Computed values

| Crystal | Space group | Theory | Result | experiment |
|---|---|---|---|---|
| BaPdSnBi | Cmcm, orthorhombic | r2SCAN+rVV10 | heat of formation -0.80 eV/atom | - |
| L12 YIn₃ | - | PBEsol, at 300 K with vibrations | V(300 K) from PBEsol including phonons 24.18 Å3/atom | volume = 24.33 Å³/atom (diffraction) |
| Sr2LaTaO6 | P21/c | r2SCAN meta-GGA | heat of formation -3.37 eV/atom | - |
| Th₅P₆ | C2/m, monoclinic | r2SCAN meta-GGA | net magnetization 0.00 μB per atom | - |